trigonal tin ditelluride (SnTe2) in P-3m1, (0001) slab, 5.7 Å film by DFT-HSE06 => valence band maximum below the vacuum level 5.9 eV
trigonal Ga8BiTi15N8 in P3m1 by OFR2 => DOS within ~0.4 eV of EF 0.475 states/eV per atom
orthorhombic GaIn4As4Sb in Imm2, (010) slab, 8.6 Å film by AM05 (remark: doubtful: it includes the strain energy of another functional's geometry) => surface formation energy 0.5 J m⁻²
monoclinic Ni2PtPdSi4 in Pm by DFT (LDA) => DOS within ~0.4 eV of EF 0.302 states/eV per atom, excess enthalpy over a mechanical mixture of P21/m PtNiSi2 and P21/m PdNiSi2 0.444 meV atom⁻¹
rhombohedral silver bismuth telluride (AgBiTe2) in R-3m by DFT-r2SCAN => lattice parameter a 4.408 Å, unit cell dimension c 21.12 Å
InNbO4 in P2/c by DFT-HSE06 => calculated largest energy gap near the Fermi level 4.869 eV, calculated electronic gap between occupied and empty levels 4.869 eV
orthorhombic CuAuBa2 in Amm2, (010) slab, 11.3 Å film by PET-OMAD-S (machine-learned potential) => surface formation energy 0.5 J m⁻²
CrPd2Au in P4/mmm by PET-OMat-S (machine-learned potential) => Hill-averaged shear modulus GH 65.06 GPa, polycrystalline Young's modulus (Hill) 165.6 GPa, elastic stiffness coefficient c11 180.4 GPa, elastic stiffness coefficient c12 79.76 GPa, elastic stiffness coefficient c13 97.89 GPa, elastic stiffness coefficient c33 179.6 GPa
monoclinic Pd3IrNb4Si4 in Pm, Ge_Si center (site 4 of 4), 1 in 8 by DFT-PBEsol => DOS within ~0.4 eV of EF 0.540 states/eV per atom
Li2B4O7 in I41cd, As substituting for O (site 3 of 4), 1 in 28 by DFT-PBEsol => net spin magnetic moment per cell 1 μ_B, max. atomic spin moment ms 0.241 μ_B
monoclinic HgMgO2 in C2/c, (001) slab, 8.0 Å film by MACE-MPA-0 (machine-learned potential) => surface formation energy 0.3 J m⁻²
rhombohedral AgAuPt2Sc4 in R-3m, (11-20) slab, 11.7 Å film by DFT-PBEsol => surface formation energy 1.3 J m⁻²
tetragonal Cs2TeCl4Br2 in I4/mmm, (100) slab, 15.1 Å film by DFT-HSE06 => valence band maximum below the vacuum level 6.7 eV
monoclinic TaTi3S2Te5Se in Pm by r2SCAN+D3(BJ) => average volume per atom 25 Å³/atom
trigonal In3PAs2 in P3m1 by DFT-r2SCAN => lattice parameter a 4.262 Å, unit cell dimension c 21.02 Å
Sc3Rh in Pnma, (100) surface, 9.8 Å film by DFT-HSE06 => DOS within ~0.2 eV of EF 1.104 states/eV per atom
trigonal Co8NbMg3 in P3m1, V_Co[0] center (site 4 of 4), 36-atom cell, from the pure elements by MACE-MPA-0 (machine-learned potential) => defect formation enthalpy ΔHf 1.6 eV
tetragonal Ni2V3 in I4/mmm, (001) slab, 9.5 Å film by SCAN+rVV10 => work function Φ 5.2 eV
Be2Nd2SiO7 in P-421m by HISS => net magnetization 0.5 μB per atom [experiment: saturation moment per atom 0.2033 μB (2 K, field-saturated magnetisation at 12 T)]
rhombohedral WNbTa2C3 in R3m by HISS => DOS within ~0.4 eV of EF 0.278 states/eV per atom
PuBi in Fm-3m, La substituting for Pu, 1 in 16 by DFT (LDA) (remark: doubtful: it includes the strain energy of another functional's geometry) => ΔE_sub -1.3 eV
MoTaSe4, Mo_Ta[0] center in a sheet, 36-atom cell, from the pure elements by DFT-PBEsol => defect formation enthalpy ΔHf 0.3 eV
cubic Ga7Hf in Fm-3m by DFT (LDA) => DOS within ~0.4 eV of EF 0.459 states/eV per atom
tetragonal Cr2WTiN2 in P4mm, (110) slab, 4.1 Å film by r2SCAN+rVV10 => DOS within ~0.2 eV of EF 0.588 states/eV per atom